Simulation summary

LaCsSTe (11-20) in R3m, rhombohedral, 4.5 Å film / HSE06 / calculated Eg^dir: 3.268 eV
HgCa2Br6 in C2/m, monoclinic, 2D sheet, 1 layer / HSE12s+SOC / calculated Eg^dir: 3.563 eV / hole effective mass (harmonic mean over directions): 1.086 m_0
BaMgF4, (010) film, about 7 Å thick / LDA / calculated Eg^dir: 6.601 eV
ordered AlP0.4Sb0.6 (100) in Imm2, orthorhombic, 8.3 Å film / HSE06 / calculated Eg^dir: 1.644 eV
Ti2In2O7 (110) in C2/m, monoclinic, 15.6 Å film / PBEsol / calculated Eg^dir: 2.883 eV
LaNbO4 in Cmc21, (010) surface, 14.6 Å film / r²SCAN / calculated Eg^dir: 3.421 eV [lab value: bulk LaNbO4 (monoclinic fergusonite, C2/c): band gap = 4.35 eV (powder, UV-vis diffuse reflectance)]
SnCdPb3S5 (11-20) in R3m, rhombohedral, 4.1 Å film / HSE06 / calculated Eg^dir: 2.526 eV
AuYSrSe3 (010) in P2_1/m, monoclinic, 4.1 Å film / HSE06 / calculated Eg^dir: 2.219 eV
caesium hexafluorotitanate (Cs2TiF6) in Fm-3m, cubic, (110) facet, 9.5 Å film / PBEsol / calculated Eg^dir: 4.884 eV
monoclinic ZrO2 in P21/c, (110) surface, 10.9 Å film / HISS / calculated Eg^dir: 6.040 eV [lab value: bulk ZrO2 (monoclinic, P21/c): smallest direct gap = 5.3 eV (electron energy loss spectroscopy)]
BiInSe2 (11-20) in R3m, rhombohedral, 4.2 Å film / optB86b-vdW / calculated Eg^dir: 1.717 eV
magnesium selenate (MgSeO4) in I-4, tetragonal, (100) facet, 5.4 Å film / N12-SX / calculated Eg^dir: 5.878 eV
Al2GaP3 in P31m, trigonal / r²SCAN / calculated Eg^dir: 2.369 eV
rubidium hexabromotellurate (Rb2TeBr6) in I4/m, tetragonal, (101) facet, 12.4 Å film / PBEsol / calculated Eg^dir: 2.159 eV
Hg2SiTe4 (101) in I-42m, tetragonal, 5.6 Å film / PBEsol / calculated Eg^dir: 1.611 eV
Ba2SH2 (10-11) in P-3m1, trigonal, 10.2 Å film / HSE06 / calculated Eg^dir: 3.115 eV